formula; symmetry; case; observed; theory; remark; result
SnPb₃Se₂Te₂; Cm; -; -; TM; -; median optical transition energy 2.213 eV
NiLaSiN; P4/nmm; -; -; SevenNet-0 (machine-learned potential); -; mean atomic volume 15.3 Å^3/atom
Zn₂RbCsP₂; P3̄m1; -; -; DFT-HSE06; -; calculated energy gap 1.26 eV
Zn₄SSeTe₂; I4̄; -; -; Stillinger-Weber (force field); -; compression modulus 83 GPa
potassium ytterbium selenide; P6₃/mmc; -; -; r²SCAN-L; -; mh* (harmonic average over directions) 0.542 mₑ
PtMg₂Ba; Cmcm; -; -; DFT-PBEsol; -; mean atomic volume 25.7 Å^3/atom
VTaSi₄; P4/nmm; SL with (m, n) = (2, 2); -; BLYP; doubtful: it includes the strain energy of another functional's geometry; formation energy -0.01 eV per atom
MgAs₂; I4₁22; -; -; DFT-r2SCAN; -; conduction-band effective mass 0.16 mₑ
SnCu₂MgSe₂S₂; P2; SL with (m, n) = (1, 1); -; DFT-HSE06; -; calculated energy gap 0.78 eV
ordered Si₀.₅Ge₀.₅S₂; I4̄; SL with (m, n) = (1, 1); -; HSEsol; -; calculated energy gap 3.52 eV
B2 RhAl; Pm-3m; -; -; DFT-r2SCAN; -; electronic density of states near the Fermi level (within about 0.4 eV) 0.320 states/eV per atom
CrNbB₃; C2/m; SL with (m, n) = (2, 2); -; DFT-r2SCAN; -; "electronic density of states near the Fermi level (within about 0.4 eV) 0.325 states/eV per atom; spin polarization ratio near the Fermi energy 20.53 %; maximum site-projected spin moment 2.147 μB"
Sc3C; R-3m; -; -; PET-OMat-S (machine-learned potential); -; formation energy -0.31 eV per atom
Pt₃Rb₂Se₂S₂; Fmm2; SL with (m, n) = (1, 1); -; MS2; -; conduction-band effective mass 0.79 mₑ
AlInNSb; P4̄m2; -; -; PET-OMat-S (machine-learned potential); -; formation energy -0.11 eV per atom
rock-salt zirconium(III) nitride; -; -; band gap = 0 eV (a metal, no gap); DFT-HSE06; -; calculated energy gap 0.00 eV
Al₂MgSe₂S₂; C2; SL with (m, n) = (1, 1); -; HSE06+BSE; -; real part of the complex refractive index at 589 nm with excitonic effects 2.473
Sc₂AsS; R3̄m; -; -; DFT-PBEsol; -; "electronic density of states near the Fermi level (within about 0.4 eV) 0.376 states/eV per atom; Hill-averaged shear modulus GH 63.84 GPa; E_VRH 157.6 GPa; single-crystal elastic constant C11 178.3 GPa; single-crystal elastic constant C12 50.05 GPa; single-crystal elastic constant C13 68.23 GPa"
Ge; P43212; -; Ge (Fd-3m): refractive index = 4.02 (at 400 nm); TPSS; -; "strong optical absorption onset E_onset at 10 μm⁻¹ 0.938 eV; optical reflectivity at a wavelength of 589 nm 65.92 %; index of refraction at 589 nm 5.504; imaginary refractive index (589 nm) 4.722; index of refraction at 193 nm 0.738; imaginary refractive index (193 nm) 2.538"
RhIrFe₂Ti₄; P4/mmm; SL with (m, n) = (1, 1); -; PBEsol+DMFT; -; "maximum PM-phase persistent d-shell moment 0.795 μB; instantaneous d-shell moment (maximum over sites) 1.843 μB; quasiparticle mass renormalization 1.695"
HfGe2; Cmcm; -; -; DFT-r2SCAN; -; formation energy -0.48 eV per atom
ordered HgSe₀.₅S₀.₅; P4̄m2; SL with (m, n) = (3, 3); -; Stillinger-Weber (force field); -; "Hill-averaged shear modulus GH 21.21 GPa; E_VRH 56.84 GPa; ν_VRH 0.340; polycrystalline P-wave velocity 3.309 km/s; polycrystalline transverse sound velocity 1.628 km/s; Debye temperature (elastic) 182.4 K"
BiLuO₄; C2/c; -; -; SevenNet-l3i5 (machine-learned potential); -; formation energy -2.03 eV per atom
RuLaGe; P4/nmm; -; -; MACE-MPA-0 (machine-learned potential); -; "single-crystal elastic constant C44 25.73 GPa; ν_VRH 0.226; polycrystalline P-wave velocity 3.832 km/s; polycrystalline transverse sound velocity 2.280 km/s; Debye temperature (elastic) 266.5 K"